DFT results

r2SCAN+rVV10 predicts that pertechnetyl fluoride (space group P2₁/c) has an E_form of -1.6 eV/atom.

r2SCAN+rVV10 gives ScSiSe (space group P4/nmm) an E_form of -1.2 eV/atom.

r²SCAN gives NaAg₃Ta₄O₁₂ (space group R3c) an E_form of -2.4 eV/atom.

r2SCAN+rVV10 predicts that Li₂MgSn₂Se₄ (space group R3m) has an E_form of -0.9 eV/atom.

r²SCAN predicts that SrSc7As4S4 (space group Pmmm) has an E_form of -1.9 eV/atom.

r²SCAN gives tetragonal barium peroxide an E_form of -2.1 eV/atom. In the lab, it shows a formation enthalpy of -634.2 kJ/mol, or -2.191 eV/atom (298 K, Kubaschewski thermochemical tables).

r²SCAN gives Zn₅InGaO₈ (space group P2₁/m) an E_form of -1.8 eV/atom.

r²SCAN predicts that Y₃CuO (space group Cmcm) has an E_form of -1.3 eV/atom.

r2SCAN+rVV10 gives NaZr₆Al₆C₉Sb₂ (space group P3̄m1) an E_form of -0.7 eV/atom.

r2SCAN+U+rVV10 predicts that HfTaMoO6 (space group P42nm) has an E_form of -3.1 eV/atom.

r2SCAN+rVV10 predicts that SrCaHf₂O₆ (space group P4₂/nmc) has an E_form of -3.7 eV/atom.

r2SCAN+rVV10 gives Ca₆Zn₂As₂Se₅ (space group R3̄m) an E_form of -1.8 eV/atom.

r²SCAN gives Ba₃SrAl₈ (space group R3m) an E_form of -0.2 eV/atom.

r2SCAN+rVV10 gives ZnGa4As4Te (space group P-3m1) an E_form of -0.4 eV/atom.

r2SCAN+rVV10 gives TlSbSi₂S₆ (space group C2/c) an E_form of -0.6 eV/atom.

r²SCAN gives Y32ON31 (space group Pm-3m) (no spin) an E_form of -2.0 eV/atom.

HSE06+D3 predicts that YAlTeS₂ (space group P3̄m1) has an E_form of -1.5 eV/atom.

HSE06 predicts that Ba₂TiSnO₆ (space group Fm3̄m) has an E_form of -2.7 eV/atom.

r²SCAN predicts that Ir₈Pd₃Hg₃CdGa₉ (space group Pmm2) has an E_form of -0.4 eV/atom.

r2SCAN+rVV10 predicts that Ta₂MoBSb (space group Cmcm) has an E_form of -0.3 eV/atom.

r²SCAN predicts that Cu₈Ni₄Fe₃AlS₁₆ (space group P4̄) has an E_form of -0.5 eV/atom.

r²SCAN predicts that CoPt8 (space group I4/mmm) has an E_form of -0.1 eV/atom.

r2SCAN+rVV10 predicts that (CO2)2(SO3) (space group C2) has an E_form of -1.3 eV/atom.

r²SCAN gives Y2Be2SiO7 (space group C2/c) an E_form of -3.3 eV/atom.